Simulation summary

According to PET-OMat-S+D3(BJ) (machine-learned potential), K2NiF4-type Ca₂SiO₄ [No. 139] has an average volume per atom of 10.6 Å³ per atom. When Ca2SiO4 (P21/c) is measured, the volume is 14.02 Å³/atom (298 K, diffraction).

At the HISS level, CBr4N2S3 [Pna21] (at 1 GPa) (remark: doubtful) shows a m_h* (harmonic average over directions) of 2.189 m₀.

At the rVV10 level, C₅H₁₂Cl₂N₄OZn [No. 2] (under 3 GPa) shows an average volume per atom of 9.0 Å³ per atom. Experimentally, C5H12Cl2N4OZn (P-1) at ambient pressure has a volume of 11.14 Å³/atom (100 K, diffraction).

At the HSE06 level, LiMgLa2Rh2Si4 [C222] shows a calculated E_g of 0.00 eV.

According to LDA, K₂TeBrCl₅ [No. 107] (-2.4% strain applied along the [100] axis) has a calculated E_g of 2.17 eV.

At the PBEsol level, cubic FeF₃ [No. 221] (moments alternating up-down-up-down) (remark: doubtful) shows an average DOS within approximately ±0.4 eV of the Fermi level of 0.234 states/eV per atom.

According to LDA (VWN), MnBiO₃ [No. 221] has an average DOS within approximately ±0.2 eV of the Fermi level of 0.334 states/eV per atom, a spin polarisation near the Fermi level of -34.71 % and a largest on-site spin moment of 3.113 μ_B. In the lab, MnBiO3 (monoclinic perovskite, C2) shows an ordered moment of 3.2 μB (for Mn, 20 K, neutron powder diffraction).

According to PET-OMat-S (machine-learned potential), Ba₂Cu₆In [No. 164] has a lowest optical-branch frequency at the BZ center (negative for an imaginary mode) of 60.00 cm^-1.

At the PBEsol level, Co₈Ni [No. 139] (remark: without LO-TO splitting) shows a highest phonon wavenumber at q = 0 (without LO–TO splitting) of 275 cm^-1.

At the optPBE-vdW level, Ca₂RuCu₃O₆ [No. 12] (in the unit cell of Ca₂RuAg₃O₆) shows an average DOS within approximately ±0.4 eV of the Fermi level of 0.639 states/eV per atom.

According to optB88-vdW+SOC, L12 Fe₃Ga (-1% strain applied along the [110] axis) has an average DOS within approximately ±0.2 eV of the Fermi level of 0.574 states/eV per atom, a largest on-site spin moment of 2.321 μ_B and a maximum absolute site-resolved orbital moment m_orb of 0.065 μ_B. When unstrained Fe3Ga (Fm-3m) is measured, the ordered moment is 1.5 μB (for Fe, 298 K, site A).

According to PBEsol, CeNbO4 [C2/c] has a ΔE_f of -3.11 eV atom⁻¹.

According to SevenNet-0 (machine-learned potential), Ba₃Cu₆SiGe₂ [No. 12] (under biaxial strain of +0.75% in the (001) plane) has an average volume per atom of 22.3 Å³ per atom.

According to PBEsol, CsK2Au3Sb2 [R-3m] has an extinction coefficient at 193 nm of 1.396.

At the r2SCAN+rVV10 level, MgTaCoAu [No. 99] (in the unit cell of MgTaPtAu) shows an average DOS within approximately ±0.2 eV of the Fermi level of 0.746 states/eV per atom and an avg. Fermi velocity v_F of 3.226 10⁵ m/s.

According to PBEsol, perovskite KNiF3 [Pm-3m] (+1.5% biaxial strain in the (001) plane) has a largest on-site spin moment of 1.511 μ_B, a strain energy per atom of 2.553 meV atom⁻¹ and a mean in-plane stress (negative in compression) of 2.595 GPa. Experimentally, unstrained KNiF3 (perovskite, Pm-3m) has an ordered moment of 1.9 μB (for Ni, neutron diffraction).

At the r²SCAN level, Y₅ScSb₆ [No. 12] (under biaxial strain of +1.5% in the (001) plane) shows an average volume per atom of 29.7 Å³ per atom.

According to LDA, Cu₄SnPbS₄Se₂ [No. 8] has an average DOS within approximately ±0.4 eV of the Fermi level of 0.363 states/eV per atom.

According to SOGGA, TaAg₅ [No. 12] has a ΔE_f of 0.18 eV atom⁻¹.

According to rev-vdW-DF2, Br₃F [No. 36] (under 2 GPa) has a CBM effective mass of 0.42 m₀.

At the PBEsol level, Zr₄C₂PO [No. 166] shows a calculated E_g of 0.00 eV.

At the MACE-MPA-0 (machine-learned potential) level, TiW2CuCo8 [P3m1] shows a ΔE_f of -0.02 eV atom⁻¹.

At the vdW-DF2 level, KPrS₂ [No. 166] (under biaxial strain of +1.6% in the (0001) plane) (remark: doubtful: the cells may be in different spin or electronic states, so their differences needn't come from the stated change) shows an average DOS within approximately ±0.2 eV of the Fermi level of 1.109 states/eV per atom and an avg. Fermi velocity v_F of 0.668 10⁵ m/s.

According to PBEsol, Sc₄STe₅ [No. 12] has an average DOS within approximately ±0.2 eV of the Fermi level of 0.303 states/eV per atom.

At the SOGGA11 level, PtGe₂SSe₂ [No. 156] shows an average volume per atom of 18.5 Å³ per atom.

According to PET-OMAD-S (machine-learned potential), Mg₃Hg₃S₄Se₂ [No. 156] (remark: without LO-TO splitting) has a highest phonon wavenumber at q = 0 (without LO–TO splitting) of 347 cm^-1.

At the MACE-MPA-0 (machine-learned potential) level, Pb₃Nb₂SnO₉ [No. 164] shows an average volume per atom of 14.2 Å³ per atom.

At the WC level, face-centered cubic Au (+1.2% strain applied along the [110] axis) shows a calculated E_g of 0.00 eV. Experiment gives unstrained Au (Fm-3m) a band gap of 0 eV (a metal, no gap).

At the PET-OMat-S (machine-learned potential) level, In₃BP₂As₂ [No. 35] shows an average volume per atom of 23.4 Å³ per atom.

At the optPBE-vdW level, MgMnCu₄Zn₂ [No. 123] (under biaxial strain of +3% in the (100) plane) shows a magnetic moment per atom of 0.00 μB/atom.

According to PBEsol, NiPt₇Sn [No. 44] has a ΔE_f of -0.16 eV atom⁻¹.

At the PBEsol level, Y₃GaO₆ [No. 146] shows a calculated E_g of 4.22 eV. When Y3GaO6 (Cmc21) is measured, the band gap is 5.49 eV (powder, UV-visible absorption).